Crystal; Symmetry; System; Method; Remark; Result; expt.
TaW2C3; P-6m2; (11-20) surface, 4.4 Å film; PET-OMat-S (machine-learned potential); -; specific surface energy 3.31 J m-2; -
As2In4NSb; #6; -; PBEsol+D3(BJ); -; density of electronic states g(E) within roughly 0.4 eV on either side of the Fermi level 0.154 states/eV per atom; -
beta-hafnium nitride iodide; -; free-standing 2D crystal, 2 ML; HSE03; -; calculated Eg 1.57 eV; -
Au3Co; #221; -; DFT-PBE; not the ground state; magnetic moment 0.44 μB/atom; -
SiGe; Pmm2; -; SevenNet-l3i5 (machine-learned potential); -; formation energy per atom 0.00 eV/atom; -
fluorite CdF2; Fm-3m; -; PET-MAD-S 1.6 (machine-learned potential); -; formation energy per atom -2.52 eV/atom; formation enthalpy -700.4 kJ/mol (C1 (fluorite), 298.15 K)
Co3B; Pnma; (001) surface, 4.3 Å film; r²SCAN+rVV10; -; calculated Eg 0.00 eV; bulk Co3B (Pnma): band gap 0 eV (a metal, no gap)
ilmenite lithium metaniobate; -; -; DFT-PBE; -; cell volume per atom 11.5 Å3/atom; volume 11.26 Å³/atom (diffraction)
Ge2Na6Zn; #12; (010) surface plane, t_film = 7.8 Å; vdW-DF; doubtful: it includes the strain energy of another functional's geometry; specific surface energy 0.52 J m-2; -
O6SiTi2; #5; -; DFT-PBE; -; "crystallographic density Dx 2.257 g/cc; average distance from each atom to its closest neighbor 1.717 Å; unit cell dimension a 9.409 Å; lattice parameter b 5.648 Å; lattice constant c 6.085 Å; conventional unit-cell parameter β 90.35 degrees"; -
S3SeW2; #160; neutral vacant W site (next to 6 S), 24-atom supercell; r²SCAN+D3(BJ); -; "average outward movement of the atoms coordinating the defect site 0.028 Å; maximum host-atom displacement 0.105 Å"; -
Cl2CrO2V; #25; -; rev-vdW-DF2; -; magnetic moment 0.83 μB/atom; -
bcc elemental iron; -; (111) surface plane, t_film = 7.2 Å; DFT-PBEsol; -; "average distance from each atom to its closest neighbor 2.348 Å; vertical distance between the film's topmost and bottommost nuclei 6.237 Å; shortest interatomic distance 2.321 Å"; -
HfTiO4; P21212; (010) surface, 7.6 Å film; MACE-MPA-0 (machine-learned potential); -; specific surface energy 1.11 J m-2; -
GeSi4Sn; #44; (100) surface plane, H-capped slab of thickness 8.1 Å; MS2; -; ionisation energy 4.78 eV; -
In3Lu; #221; -; PET-MAD-S 1.6 (machine-learned potential); -; cell volume per atom 23.4 Å3/atom; volume 23.59 Å³/atom (diffraction)
CHf4N4Zr; #8; neutral vacant N site (site 3 of 4), 30-atom supercell; DFT-PBEsol; -; density of electronic states g(E) within roughly 0.4 eV on either side of the Fermi level 0.289 states/eV per atom; -
MnNbP2; #164; (10-10) surface plane, t_film = 8.6 Å; DFT-PBE; -; specific surface energy 1.41 J m-2; -
ZrO2; P42/nmc; (100) surface, 9.0 Å film; HSE06@PBE; -; ionisation energy 6.29 eV; -
AlGa3N4; #8; (010) surface plane, t_film = 4.7 Å; DFT (LDA); doubtful: it includes the strain energy of another functional's geometry; specific surface energy 2.25 J m-2; -
MnSSe; #10; free-standing 2D crystal, 2 ML; rev-vdW-DF2; -; calculated Eg 0.00 eV; -
Mo4S3Se5; P3m1; Nb substituting for Mo (site 1 of 4), 1 in 12; DFT-PBEsol; doubtful; "total magnetic moment per cell 0.015 μ_B; maximum spin magnetic moment on a single atom 0.004 μ_B"; -
CNTiV; #160; (11-20) surface plane, t_film = 7.4 Å; MACE-MPA-0 (machine-learned potential); -; specific surface energy 2.45 J m-2; -
BiCl2CuS; #63; -; PBE+D3(BJ); -; "unit cell dimension a 4.015 Å; lattice parameter b 12.53 Å; lattice constant c 8.451 Å"; a = 3.978, b = 12.763, c = 8.604 Å (orthorhombic Cmcm, precession-assisted 3D electron diffraction, on the paper's own axes)
Mo2Se7TeW2; #6; neutral Te-on-Se antisite (site 6 of 7), relative to the pure elements, supercell of 24 atoms; PBE+D3(BJ); -; formation enthalpy 0.81 eV; -
Janus PtSSe; #156; free-standing 2D crystal, 2 ML; PBE+D3(BJ); -; calculated Eg 0.36 eV; -
Co2Fe; #139; (001) surface plane, t_film = 15.9 Å; DFT-PBEsol; -; "average distance from each atom to its closest neighbor 2.441 Å; vertical distance between the film's topmost and bottommost nuclei 14.11 Å; shortest interatomic distance 2.415 Å"; -
P4Sr3; #43; -; DFT-r2SCAN; -; cell volume per atom 26.1 Å3/atom; volume 25.90 Å³/atom (diffraction)
δ-Al3Ni2; #164; Zn dopant on an Al site (11-fold site), 1 out of 18; DFT (LDA); -; density of electronic states g(E) within roughly 0.4 eV on either side of the Fermi level 0.313 states/eV per atom; -
Ga2NaZn2; #139; (100) surface plane, t_film = 5.9 Å; DFT (LDA); -; electron work function 3.77 eV; -
PtPdGe2; Pmc21; (010) surface, 12.3 Å film; DFT-PBEsol; -; density of electronic states g(E) within roughly 0.2 eV on either side of the Fermi level 0.480 states/eV per atom; -
GaInO3; #148; (0001) surface plane, t_film = 4.7 Å; PBE+D3; doubtful: it includes the strain energy of another functional's geometry; specific surface energy 1.49 J m-2; -